First-principles data

| Compound | Symmetry | Case | Method | Remark | Result | observed |
|---|---|---|---|---|---|---|
| lutetium aluminum tantalum selenide (LuAlTa2Se8) | Cm | lattice parameters set to LuScTa2Se8 values | PBE | - | average distance from each atom to its closest neighbor 2.477 Å; average Al-site bond length (5 nearest neighbors) 2.522 Å | - |
| zirconium tantalum niobium nitride (ZrTaNb2N4) | R-3m | 8 GPa | PBEsol | - | cell volume per atom 10.5 Å³ per atom | - |
| intermetallic In2Al5 | C2/m | - | LDA | - | DOS within ~0.2 eV of EF 0.397 states/eV per atom | - |
| CuAu-ordered GaP0.5As0.5 | - | - | GFN1-xTB (tight binding) | - | Voigt–Reuss–Hill shear modulus 32.65 GPa; isotropic Young's modulus in the Voigt–Reuss–Hill (VRH) scheme 83.52 GPa; C11 112.3 GPa; C12 29.88 GPa; C13 46.94 GPa; C33 94.23 GPa | - |
| cubic Cs3Sb | Fm-3m | -3% uniaxial strain along [110], other dimensions held | PBE+rVV10L | doubtful | orientationally averaged effective hole mass (harmonic average) 0.692 m_0 | - |
| cobalt platinum silicide (CoPtSi2) | P21 | - | MACE-MPA-0 (machine-learned potential) | - | formation energy -0.47 eV atom⁻¹ | - |
| h-boron nitride | P63/mmc | uniaxially strained by +0.8% along [11-20] | SCAN | doubtful | orientationally averaged effective hole mass (harmonic average) 0.974 m_0 | - |
| Gd3Al2P4 | C2/c | - | PBE+U | - | magnetic moment per atom 2.48 μB per atom | - |
| MgSiO3 | Cm | +1.5% biaxial strain in the (100) plane, other dimensions held | rigid-ion Morse (force field) | - | energy difference ΔE with respect to the unstrained lattice 4.394 meV/atom; mean in-plane stress σ∥ (positive = tensile) 4.463 GPa | - |
| ordered AlTe0.25Se0.375S0.375 | P3m1 | - | PBE+D3(BJ) | - | cell volume per atom 24.7 Å³ per atom | - |
| ordered Mg0.5Zn0.5O | R-3m | uniaxially strained by -2% along [0001] | GW (G0W0 from PBEsol) | - | calculated lowest direct band-gap energy E_dir 5.069 eV | Mg0.5Zn0.5O (alloy, P63mc): band gap = 4.5 eV (film) |
| ordered Sn0.5Ge0.5O2 | Cmmm | 2.5 GPa | SevenNet-l3i5 (machine-learned potential) | - | lowest ω_opt(Γ) (< 0 if imaginary) 113.8 1/cm | - |
| scandium yttrium nitride (ScYN2) | P4/mmm | - | PBE | - | bulk elastic modulus 174 GPa | - |
| Hf3SiO8 | P2/m | - | SevenNet-0 (machine-learned potential) | - | cell volume per atom 11.5 Å³ per atom | - |
| Ta2O5 (tantala) | Cmmm | - | PBE0@PBE | - | calculated band gap Eg 4.64 eV | Ta2O5 (phase not stated): band gap = 4.0 eV |
| NaSnP | P63mc | - | PBEsol | - | formation energy -0.31 eV atom⁻¹ | - |
| GeSi5 | Pmma | 1.5 GPa | PBE | - | cell volume per atom 20.7 Å³ per atom | - |
| Al2Ga2P3As | Pm | +0.8% uniaxial strain along [100] | PBEsol | - | first-shell Ga bond distance (max.) 2.456 Å; mean ε_trans -0.151 % | - |
| ZrTiN2 | C2/m | R-3m order | r2SCAN | - | cell volume per atom 10.8 Å³ per atom | - |
| indium aluminum antimonide (InAl2Sb3) | P1 | uniaxially strained by +3% along [001] | r2SCAN+D3(BJ)-ATM | - | calculated band gap Eg 0.93 eV | - |
| strontium aluminum titanium oxide (SrAl2TiO6) | R32 | 7.5 GPa | rigid-ion Morse (force field) | - | cell volume per atom 10.1 Å³ per atom | - |
| Ge5HfN8 | I-4 | - | rev-vdW-DF2 | - | formation energy -0.30 eV atom⁻¹ | - |
| cadmium nickel oxide (CdNiO2) | Fd-3m | - | PBE | - | ρ 7.414 g/cm3; average distance from each atom to its closest neighbor 2.199 Å; cell parameter a 8.995 Å; average Cd-site bond length (6 nearest neighbors) 2.364 Å | - |
| barium scandium tantalum oxide (Ba2ScTaO6) | P4/mmm | - | AM05 | - | lowest ω_opt(Γ) (< 0 if imaginary) -93.09 1/cm | - |
| TlSbPBr | R3m | biaxially strained by +1.6% in the (0001) plane | WC | - | calculated band gap Eg 0.00 eV | - |
| ordered PdGe0.5Si0.5 | Pmc21 | +3.6% shear, axes [001] and [100] | PBE | - | calculated band gap Eg 0.00 eV | - |
| ordered In0.625Ga0.375N | Cmm2 | - | PBEsol | - | cell parameter a 6.777 Å; b-axis length 6.780 Å; lattice parameter c 9.636 Å; ρ 6.716 g/cm3; average distance from each atom to its closest neighbor 2.046 Å | - |
| 51R-silicon carbide | - | biaxially strained by +3% in the (0001) plane | GFN1-xTB (tight binding) | - | calculated lowest direct band-gap energy E_dir 2.993 eV | unstrained SiC (cubic, F-43m): smallest direct gap = 6.0 eV (300 K) |
| ordered Hf0.25Zr0.75Si | Pmm2 | - | PBE | - | ρ 6.447 g/cm3; average distance from each atom to its closest neighbor 2.725 Å; cell parameter a 3.921 Å; b-axis length 7.555 Å; lattice parameter c 4.909 Å; average Zr-site bond length (12 nearest neighbors) 2.991 Å | - |
| barium ruthenium tin oxide (Ba2RuSnO6) | P4/mmm | - | revTPSS | not the ground state | magnetic moment per atom 0.21 μB per atom | - |
| calcium zinc oxide (CaZnO2) | P3m1 | - | PBEsol | - | ρ 3.940 g/cm3; average distance from each atom to its closest neighbor 2.028 Å; cell parameter a 3.510 Å; lattice parameter c 5.429 Å; average Ca-site bond length (4 nearest neighbors) 2.181 Å | - |
| LuScSi2O7 | C2/c | - | r2SCAN | - | conduction-band effective mass 2.90 m_0 | - |